Computed values

PNO (P32) by r2SCAN+D3(BJ) (remark: doubtful: it includes the strain energy of another functional's geometry) => formation enthalpy -1.3 eV atom⁻¹ [measured: PNO (alloy, I-42d): formation enthalpy = -371.7 kJ/mol (298 K, high-temperature solution calorimetry in sodium molybdate melt)]
GaAl2N3 (P31m) by DFT-PBEsol => formation enthalpy -1.2 eV atom⁻¹
TiPt2S2Se4 (P3m1) by HSE06+D3(BJ) (remark: doubtful: it includes the strain energy of another functional's geometry) => formation enthalpy -0.7 eV atom⁻¹
YGeBi (Cmcm) by DFT-HSE06 => formation enthalpy -0.7 eV atom⁻¹
ordered ZrSb0.5P0.5 (P6_3/mmc) by DFT-HSE06 => formation enthalpy -1.3 eV atom⁻¹
ordered Sn0.125Ge0.125Si0.75 (P3m1) by DFT-r2SCAN => formation enthalpy 0.1 eV atom⁻¹
KAgCdSeS (P-1) by PET-MAD-S 1.6 (machine-learned potential) => formation enthalpy -0.8 eV atom⁻¹
SrLaKSSe2 (Cmcm) by r2SCAN+D3(BJ)-ATM => formation enthalpy -1.9 eV atom⁻¹
La2Zn2AsSbO2 (P4mm) by DFT-r2SCAN => formation enthalpy -2.0 eV atom⁻¹
Mg4Cu3Ga (P4/mmm) by MS-B86bl (remark: doubtful: it includes the strain energy of another functional's geometry) => formation enthalpy -0.1 eV atom⁻¹
LaScNi4In2 (P-6m2) by PET-OMat-S (machine-learned potential) => formation enthalpy -0.4 eV atom⁻¹
AuAgBr6 (R-3) by WC (remark: doubtful: it relaxed to a cell whose proportions differ from the given one's by over 8%) => formation enthalpy -0.4 eV atom⁻¹
Ba3Cd3SbAs2H3 (R3) by DFT-PBEsol => formation enthalpy -0.7 eV atom⁻¹
Ba2N2Cl (C2/c) by r2SCAN+SOC (remark: doubtful: it includes the strain energy of another functional's geometry) => formation enthalpy -1.4 eV atom⁻¹
ZrIr5P (P4/mmm) by DFT-HSE06 => formation enthalpy -0.8 eV atom⁻¹
Hf2Zr2CN3 (Pmmm) by OFR2 (remark: doubtful: it includes the strain energy of another functional's geometry) => formation enthalpy -1.8 eV atom⁻¹